DFT results

With r2SCAN, we obtain for MnAl₃Ge [Pmm2, No. 25] a density of 4.16 g/cm³, an energy above competing phases of 110 meV/atom, a cohesive energy of 3.64 eV/atom and a states at Fermi level of 0.35 per eV per atom.
Calculations on Ba₄Mn₂As₂Te₃ [I4/mmm, No. 139] with r2SCAN+rVV10 yield a density of 5.86 g/cm³, an energy above competing phases of 79 meV/atom and a cohesive energy of 4.21 eV/atom.
With r2SCAN, we obtain for Sc₂TcO₅ [C2/c, No. 15] a net magnetic moment of 0.00 μB per atom.
With r2SCAN, we obtain for HfZr₂N₄ [P6₃/mmc, No. 194] a formation energy of -1.78 eV per atom.
With the RPA on a reaction (on r2SCAN's orbitals, with some energies from r2SCAN), we obtain for PbGeF₆ [R-3, No. 148] (remark: from its rivals) a mean voltage with Li down to 1.5 V by the RPA of 2.88 V.
With r2SCAN, we obtain for In₃C₂ [Pmmm, No. 47] a net magnetic moment of 0.00 μB per atom.
Calculations on the (051) surface of Au3Ga4Al2 [Immm] with r2SCAN yield a work function of 4.47 eV.
Calculations on a (001)-oriented LiMnAs surface [P4/nmm, No. 129] with r2SCAN+rVV10 yield a surface energy of 0.60 J/m².
Calculations on Mn₂Fe₃Ga [P-3m1, No. 164] with r2SCAN yield a volume of 12.2 Å³ per atom.
Calculations on La₂NbO₅ [C2/m, No. 12] (spin-paired calculation) with r2SCAN yield a volume of 15.6 Å³ per atom.
With r2SCAN, we obtain for LaVAl₂ [Cmcm, No. 63] a net magnetic moment of 0.00 μB per atom.
Calculations on YCu₅S₄ [C2/m, No. 12] with r2SCAN+rVV10 yield a volume of 16.2 Å³ per atom.
With r2SCAN+rVV10, we obtain for Be2(BO3)(OH) [C2] a volume of 9.2 Å³ per atom. Experiment gives Be2(BO3)(OH) (Pbca) a volume of 8.27 Å³/atom (diffraction).
With HSE06, we obtain for TcAs₄ [Cc, No. 9] a volume of 19.1 Å³ per atom.
Calculations on a (101)-oriented monoclinic Cr₃Te₄ surface with r2SCAN yield a surface energy of 0.27 J/m².
Calculations on Fe₇Te₂I₁₀ [C2/m, No. 12] with r2SCAN+U+rVV10 yield a formation energy of -0.25 eV per atom.
Calculations on Nb₈Si [R-3, No. 148] with r2SCAN yield a volume of 17.5 Å³ per atom.
Calculations on Co₃Ni₃P₂S [P-62m, No. 189] with r2SCAN (remark: the magnetic order is undecided) yield a largest atomic moment of 0.33 μB, a magnetisation of 0.00 T, a size of the spin polarisation at Fermi level of 0.00 % and a lead of parallel spins over the best other order of 0.0 meV per magnetic atom.
With r2SCAN+rVV10, we obtain for BiRuO₅ [P1, No. 1] (remark: the magnetic order is undecided) a largest atomic moment of 1.30 μB, a magnetisation of 0.00 T and a lead of parallel spins over the best other order of -98 meV per magnetic atom.
Calculations on GeAs₂Se₅ [P4/mmm, No. 123] with r2SCAN+rVV10 yield a formation energy of 0.09 eV per atom.
With r2SCAN, we obtain for VCr₂CAs [Cmcm, No. 63] a largest atomic moment of 2.18 μB, a magnetisation of 0.00 T, a size of the spin polarisation at Fermi level of 0.00 % and a lead of parallel spins over the best other order of -170 meV per magnetic atom.
Calculations on Ni₉Ge [P4/mmm, No. 123] with r2SCAN yield a bulk modulus of 212 GPa.
With r2SCAN, we obtain for In₅C₃ [P-3m1, No. 164] a density of 5.94 g/cm³, a cohesive energy of 4.33 eV/atom and a states at Fermi level of 0.27 per eV per atom.
With r2SCAN, we obtain for Na₂YBe₂Ni₇Al₁₂O₃₆ [Pm, No. 6] a bulk modulus of 194 GPa.